Computed values

KAg<sub>2</sub>TaSe<sub>4</sub> (space group Ama2) was studied in r²SCAN+rVV10, where its m<sub>e</sub>* equals 1.40 m_e.

Within DFT (r2SCAN), SrPt<sub>3</sub>As (space group P4mm) is found to have an average QTAIM atomic volume of Sr of 16.8 Å3, an average QTAIM atomic volume of Pt of 21.3 Å3 and an average QTAIM atomic volume of As of 16.1 Å3.

Sr<sub>2</sub>Pt<sub>4</sub>BiAs<sub>3</sub> (space group P-4m2) was studied in DFT (r2SCAN), where its magnitude of C<sub>Q</sub>(Bi) equals 411 MHz and its highest NQR transition frequency for Bi equals 68.5 MHz.

Cs3Ti3Te11 (space group P21/c) was studied in r²SCAN+rVV10, where its average volume per atom equals 36.8 Å³ per atom.

Within DFT (r2SCAN), BaPd<sub>2</sub>Pt (space group R-3m) is found to have a rigidity modulus of 27.3 GPa, a Young's modulus E of 75.4 GPa, a Poisson's coefficient ν of 0.38, a crystallographic density D<sub>x</sub> of 11.1 g/cm^3, a bulk modulus of 102 GPa and a universal anisotropy index A^U of 2.0.

Within DFT (r2SCAN), FeGa2S4 (space group I-42m) is found to have an average volume per atom of 21.0 Å³ per atom. As measured, FeGa2S4 (P-3m1) has a volume of 19.91 Å³/atom (diffraction).

SrY<sub>5</sub>In<sub>6</sub> (space group Immm) was studied in DFT (r2SCAN), where its density of states at the Fermi energy equals 0.47 per eV per atom.

Y<sub>3</sub>AgGa<sub>2</sub> (space group P4/mmm) was studied in DFT (r2SCAN), where its occupation n_4d per Y atom equals 2.1, its band center ε_4d − E<sub>F</sub> of occupied Y states equals -2.09 eV, its occupation n_4d per Ag atom equals 9.7, its band center ε_4d − E<sub>F</sub> of occupied Ag states equals -5.19 eV, its occupation n_4s per Ga atom equals 1.2 and its band center ε_4s − E<sub>F</sub> of occupied Ga states equals -6.39 eV.